Q: What does MACE-MPA-0+D3(BJ) (machine-learned potential) give for HfGeO4 (P21/m)?
A: The average volume per atom is 11 Å^3/atom.
In the lab, HfGeO4 (I41/a) shows a volume of 10.34 Å³/atom (diffraction).

Q: What does rigid-ion Morse (force field) give for the GeSnO4(010) surface (#65) (6.6 Å film)?
A: The specific surface energy is 1.8 J/m^2.

Task: estimate the DFT-r2SCAN result for the (0001) surface of Lu (P63/mmc) (16.4 Å film).
Answer: work function 3.5 eV
In the lab, Lu (hcp, P63/mmc) shows a work function of 3.3 eV.

Q: What does PBE+D3(BJ) give for a 2D form of Zn2NCl (#160) (3 layers) (remark: doubtful)?
A: The work function is 3.4 eV.

Q: What does DFT-PBEsol give for the point defect F_O (next to 4 Y) in LaYO3 (#164) (4.17% F)?
A: The a-axis lattice constant is 3.786 Å, the c-axis lattice parameter is 11.83 Å, the doped-site bond distance d_avg, averaged over the 4 nearest neighbours is 2.362 Å and the per-atom volume change ΔV/V0 is 0.413 %.

Q: What does optB88-vdW give for a 2D form of GeIn2Te4 (#166) (2 layers)?
A: The work function is 5.2 eV.

Q: What does RPBE give for the delta-TiH2(110) surface (#225) (7.7 Å film)?
A: The N(E) within ~0.2 eV of EF is 0.473 states/eV per atom.

Q: What does revPBE give for the Ca2CuO3(010) surface (#71) (3.8 Å film)?
A: The N(E) within ~0.2 eV of EF is 0.616 states/eV per atom.

Q: What does MACE-MPA-0 (machine-learned potential) give for rock-salt CdS?
A: The isotropic shear modulus μ (Hill approximation) is 30.65 GPa, the aggregate Young's modulus Y (VRH) is 80.40 GPa, the C11 is 113.3 GPa, the C12 is 50.07 GPa, the C44 is 30.01 GPa and the polycrystalline Poisson's ratio ν (Hill average) is 0.312.
As measured, CdS (P63mc) has a Young's modulus of 45 GPa. As measured, CdS (hexagonal, P63mc) has a shear modulus of 15 GPa (polycrystal, 293 K) and a Poisson's ratio of 0.38 (293 K, polycrystal average from single-crystal data).

Task: estimate the DFT-r2SCAN result for the PbHgS2(11-20) surface (#160) (8.2 Å film).
Answer: calculated band gap Eg 1.7 eV

Task: estimate the DFT (LDA) result for the Zr3NbC4(11-20) surface (#166) (4.9 Å film) (remark: doubtful: it includes the strain energy of another functional's geometry).
Answer: specific surface energy 3.8 J/m^2

Task: estimate the rSCAN result for Ruddlesden–Popper Ba3Zr2O7.
Answer: calculated largest Eg near the Fermi energy 3.706 eV and calculated occupied-unoccupied gap 3.706 eV

Q: What does DFT-PBEsol give for the (0001) surface of hcp Ni (P63/mmc) (8.0 Å film)?
A: The work function is 5.2 eV.
In the lab, Ni (Fm-3m) shows a work function of 5.35 eV.

Task: estimate the DFT-HSE06 result for the (001) surface of Sc2GaN3 (I4/mmm) (19.7 Å film).
Answer: calculated Eg^dir 1.391 eV

Q: What does PBE0@PBE give for the (10-10) surface of 4H-SiC (P63mc) (8.0 Å film, hydrogen-capped)?
A: The conduction band minimum below the vacuum level is 1.6 eV.

Task: estimate the MEAM (force field) result for CoCu (#12).
Answer: compression modulus 172 GPa